* Fe12ZnInGe2 (I4/mmm, tetragonal): BEEF-vdW (remark: doubtful: it includes the strain energy of another functional's geometry) ΔE_f 0.00 eV per atom
* YScAgCu (F-43m): r2SCAN meta-GGA ΔE_f -0.24 eV per atom
* Au2AgZn4 (R-3m): SevenNet-l3i5 (machine-learned potential) ΔE_f -0.18 eV per atom
* MgTe (R-3m, rhombohedral): DFT-LDA ΔE_f -0.78 eV per atom; vs measured: MgTe (P63mc): formation enthalpy -208 kJ/mol, or -1.08 eV/atom (powder, tabulated experimental enthalpy)
* Cs2Mg2Zn6As5P (Fmm2, orthorhombic): r²SCAN-L (remark: doubtful: it includes the strain energy of another functional's geometry) ΔE_f -0.49 eV per atom
* Sc2BiSbO8 (Immm, orthorhombic): DFT (PBEsol) ΔE_f -2.20 eV per atom
* PdAu2Ag5 (Pbam): HSE06 hybrid DFT ΔE_f -0.09 eV per atom
* Ni2CuS6 (C2/m, monoclinic): MACE-MPA-0 (machine-learned potential) (remark: doubtful: it includes the strain energy of another functional's geometry) ΔE_f -0.13 eV per atom
* Pd5AgZn4 (P4/mmm, tetragonal): r²SCAN+rVV10 ΔE_f -0.52 eV per atom
* Mo2CSi (P-6m2, hexagonal): DFT-LDA (remark: doubtful: it includes the strain energy of another functional's geometry) ΔE_f -0.16 eV per atom
* TaSe4 (P4/mcc, tetragonal): r2SCAN meta-GGA ΔE_f -0.55 eV per atom
* AgCu2PS4 (Pmn21): DFT-LDA (remark: doubtful: it includes the strain energy of another functional's geometry) ΔE_f -0.32 eV per atom
* HfZr2Se2Te4 (Cm), sheet, 1 layer: r²SCAN+D3(BJ) ΔE_f -1.11 eV per atom
* CoAsO4 (Imma, orthorhombic): r2SCAN meta-GGA ΔE_f -1.25 eV per atom
* NiCu2Al (I4/mmm, tetragonal): OFR2 (remark: doubtful: it includes the strain energy of another functional's geometry) ΔE_f -0.26 eV per atom
* TaTi3Mn8Al4 (Pm-3m, cubic): DFT (PBEsol) ΔE_f -0.33 eV per atom